DFT results

With GGA-PBE, we obtain for hexagonal niobium dicarbide (P6/mmm) (same cell size and shape as NbB2) a density of states N(E) averaged over approximately EF ± 0.2 eV of 0.521 states/eV per atom and a Fermi velocity averaged over the Fermi surface of 7.519 10⁵ m/s.
With PBE+rVV10L, we obtain for orthorhombic Nb4CN3 (Cmm2) a density of states N(E) averaged over approximately EF ± 0.4 eV of 0.340 states/eV per atom.
With GGA-PBE, we obtain for cubic Laves phase Ir2Sc (-0.8% biaxial strain parallel to (110)) an atomic volume of 16.8 Å³/atom. Experimentally, unstrained Ir2Sc (Fd-3m) has a volume of 16.53 Å³/atom (diffraction).
Calculations on Ti2SSe2Te (P3m1) with PBE+D3(BJ) yield a formation energy per atom of -0.97 eV per atom.
With GGA-PBEsol, we obtain for Ga4AsSb3 (Cm) (at 0.5 GPa) an atomic volume of 26.9 Å³/atom.
With LDA, we obtain for trigonal Cu2SSe (P3m1) a density of states N(E) averaged over approximately EF ± 0.4 eV of 0.318 states/eV per atom.
Calculations on Ca2GaTaN4 (P4mm) with HSE06@PBE yield a calculated lowest direct band-gap energy E_dir of 2.456 eV.
Calculations on monoclinic Ti2WSe6 (C2/m) with rVV10 yield a density of states N(E) averaged over approximately EF ± 0.2 eV of 0.578 states/eV per atom.